Simulation summary

With DFT-r2SCAN, we obtain for TlIrCrO6 (P312) (remark: doubtful: the run may have ended in a false, metastable or unconverged electronic or spin state) a spin polarisation near the Fermi level of 25.50 %. Calculations on YHf₂Co₃ (P4/mmm) with DFT-PBEsol yield a spin polarisation near the Fermi level of -8.33 % and a magnetocrystalline anisotropy per volume (positive for an easy axis) of -0.335 MJ/m³. Calculations on FeCo3Al2 (P4/mmm) (+0.5% uniaxial strain along [001]) with WC (remark: doubtful) yield a spin polarisation near the Fermi level of 28.58 %. With r²SCAN+rVV10, we obtain for MnRu₅Si₄ (P4/mmm) (remark: not the ground state; doubtful) a spin polarisation near the Fermi level of 55.20 %. With DFT-PBEsol, we obtain for CePd₂Al₃In₅ (Cm) (biaxial ε_∥ = +1.5%, (100) plane) a spin polarisation near the Fermi level of 54.84 %, a largest spin moment on one atom of 0.879 μB, an energy relative to the unstrained cell of 3.904 meV/atom and a mean in-plane stress, positive in tension of 1.921 GPa. With DFT-PBEsol, we obtain for CeCu₂Sn₂ (I4/mmm) a spin polarisation near the Fermi level of 85.42 % and a largest spin moment on one atom of 0.667 μB. Calculations on RuPtAgAl (F4̄3m) with HSEsol yield a spin polarisation near the Fermi level of -48.28 % and a largest spin moment on one atom of 1.667 μB. Calculations on La₂Fe₂O₃S₂ (I4/mmm) (ε_[110] = +1.2%, uniaxial) with DFT-r2SCAN yield a spin polarisation near the Fermi level of -99.82 %, a largest spin moment on one atom of 3.547 μB, an energy relative to the unstrained cell of 1.116 meV/atom and a uniaxial stress, positive in tension of 1.957 GPa. Experiment gives unstrained La2Fe2O3S2 (anti-Sr2MnO2Mn2Sb2 type, tetragonal, I4/mmm) an ordered moment of 3.3 μB (for Fe, 1.8 K, neutron powder diffraction). With DFT-PBEsol, we obtain for Ce2HfN2S2 (I4/mmm) a spin polarisation near the Fermi level of 89.89 % and a largest spin moment on one atom of 0.871 μB. Calculations on Mg₂GdNi₉ (R3̄m) with LDA (VWN) (remark: doubtful) yield a spin polarisation near the Fermi level of 1.74 %. With DFT-PBEsol, we obtain for NaTlRuF₆ (F4̄3m) a spin polarisation near the Fermi level of -100 % and a largest spin moment on one atom of 1.492 μB. With OFR2, we obtain for CeAu₂Ga₂ (I4/mmm) a spin polarisation near the Fermi level of 39.14 %. Calculations on EuHgPb (P63mc) with DFT-PBEsol yield a spin polarisation near the Fermi level of 84.54 % and a largest spin moment on one atom of 6.877 μB. Calculations on Pb₃FeNb₂O₉ (P3̄m1) (in the Ba₃FeNb₂O₉ lattice) with DFT-r2SCAN yield a spin polarisation near the Fermi level of -84.63 % and a largest spin moment on one atom of 3.694 μB. With DFT-PBEsol, we obtain for MoFe₇ (P6̄m2) a spin polarisation near the Fermi level of -16.22 %, a shear modulus (Hill average) of 157.9 GPa, a Young's modulus (Hill average) of 396.9 GPa, an elastic constant C11 of 474.1 GPa, an elastic constant C12 of 201.1 GPa and an elastic constant C13 of 139.2 GPa. With DFT-PBEsol, we obtain for TiAu4Zn3 (I4/mmm) a spin polarisation near the Fermi level of 7.39 %.